Crystal, Symmetry, System, Functional, Remark, Result, measured
In3GaTe4, Pm, "sheet, 2 layers", PBE+D3(BJ), -, electron band mass 0.14 m_e, -
Ni2GeSi(010) slab, #31, 10.5 Å slab, DFT-PBE, -, work function Φ 4.38 eV, -
Mo (molybdenum), -, "(110) surface, 13.2 Å slab", revPBE, -, electronic density of states near the Fermi level (within about 0.2 eV) 0.821 states/eV per atom, -
HfTe5 (hafnium pentatelluride), #63, -, PET-OMAD-S+D3(BJ) (machine-learned potential), -, atomic volume 29.3 Å3/atom, volume = 32.95 Å³/atom (diffraction)
Fe2CoNi, P4/mmm, -, BLYP, -, electronic density of states near the Fermi level (within about 0.2 eV) 1.171 states/eV per atom; mean Fermi velocity ⟨v_F⟩ 2.448 10⁵ m/s; spin polarization near the Fermi level -76.72 %; maximum local spin moment 2.654 Bohr magnetons, -
AlGaSb2(11-20) slab, #160, 6.5 Å slab, PBE+D3, doubtful: it includes the strain energy of another functional's geometry, surface energy per unit area 0.69 J/m², -
InSc3N4(010) slab, #12, 6.5 Å slab, DFT-PBE, -, IP 4.18 eV, -
Pt2Sn2S2SbSe5, #8, far configuration, PBE+D3(BJ), -, shortest Sb···Sb pair distance d_min 6.181 Å, -
PtHfSe2Te2, #156, "Bi-for-Te substitution (Bi_{Te}) (next to 3 Pt), on 1 of 8 sublattice sites", PET-OMat-S (machine-learned potential), doubtful: it includes the strain energy of another functional's geometry, substitutional energy 0.56 eV, -
TaTiC2(10-10) slab, #166, 4.5 Å slab, PET-OMAD-S (machine-learned potential), -, surface energy per unit area 4.33 J/m², -
B2 RhAl, Pm-3m, "(110) surface, 12.7 Å film", DFT-PBEsol, -, work function Φ 4.97 eV, -
Al3As2Bi(100) slab, #119, 6.2 Å slab, DFT-PBE, -, work function Φ 4.53 eV, -
FeCo(010) slab, #67, 6.0 Å slab, DFT-PBE, -, electronic density of states near the Fermi level (within about 0.2 eV) 1.002 states/eV per atom; spin polarization near the Fermi level -69.03 %; maximum local spin moment 2.737 Bohr magnetons, -
SnZrSrBaO6, #216, -, rigid-ion Morse (force field), -, atomic volume 14.2 Å3/atom, -
Cd6S5Se, #8, -, DFT-PBEsol, -, atomic volume 25.4 Å3/atom, -
Ge5SSe2Te2, R3m, -, DFT-PBEsol, -, ΔE_f -0.18 eV atom⁻¹, -
HfO2, Pca21, "(100) surface, 7.9 Å film", DFT-PBE, -, avg. NN distance r_NN 2.007 Å; film thickness t from the outermost nuclear positions 7.407 Å; shortest interatomic distance d_min 1.972 Å, -
IrBr3 (iridium tribromide), #12, -, r²SCAN+rVV10, doubtful: it includes the strain energy of another functional's geometry, ΔE_f -0.62 eV atom⁻¹, "formation enthalpy = -33.1 kcal/mol, or -0.359 eV/atom (298 K)"
In2AlScO6, #8, -, SCAN, doubtful: the cell and its end members may not have kept one structure, energy relative to the composition-weighted average of ScAl3O6 and ScIn3O6 in their Cm forms 56.12 meV atom⁻¹, -
ThOSe (thorium oxide selenide), #129, "(100) surface, 6.0 Å slab", DFT-r2SCAN, -, avg. NN distance r_NN 2.519 Å; film thickness t from the outermost nuclear positions 5.085 Å; shortest interatomic distance d_min 2.197 Å, -
AgKSiO3, #15, -, DFT-PBE, -, electron band mass 0.43 m_e, -
FeTiSr2O6, #123, "Pt-for-Ti substitution (Pt_{Ti}), on 1 of 4 sublattice sites", DFT-r2SCAN, doubtful, net spin magnetization integrated over the cell 15.29 Bohr magnetons, -
Cd3ZnAu4, #166, -, AM05, -, electronic density of states near the Fermi level (within about 0.4 eV) 0.291 states/eV per atom; maximum zone-centre vibrational frequency of the computational cell 187.6 cm⁻¹, -
PtSeTe(11-20) slab, #156, 3.9 Å slab, DFT-PBEsol, -, IP 4.22 eV, -
Fe2MgO3, #139, -, DFT-PBE, -, electronic density of states near the Fermi level (within about 0.2 eV) 0.353 states/eV per atom; spin polarization near the Fermi level -89.52 %; maximum local spin moment 3.583 Bohr magnetons, -
W2Ti(010) slab, #65, 20.2 Å slab, rev-vdW-DF2, -, work function Φ 4.69 eV, -
Ta3Ge4Si2(001) slab, #5, 20.0 Å slab, DFT-r2SCAN, -, work function Φ 4.33 eV, -
SnGeSb2Te5(010) slab, #8, 12.2 Å slab, DFT-r2SCAN, doubtful: it includes the strain energy of another functional's geometry, surface energy per unit area 0.16 J/m², -
BiSbSe2Br2, P21/m, "As substituting for Se (next to 3 Sb), 1 in 8", r²SCAN+D3(BJ), doubtful: it includes the strain energy of another functional's geometry, substitutional energy 1.59 eV, -
HfTiSi4, C2/m, -, DFT-PBE, -, electronic density of states near the Fermi level (within about 0.4 eV) 0.267 states/eV per atom, -
Ga3Te2Se, -, two-dimensional crystal, DFT-HSE06, -, electron affinity 3.17 eV, -
HgCd5S6, #6, "neutral vacancy on the S sublattice (V_{S}) (site 3 of 6), 24-atom simulation cell, with respect to the elemental phases", MACE-MPA-0 (machine-learned potential), -, formation energy 1.74 eV, -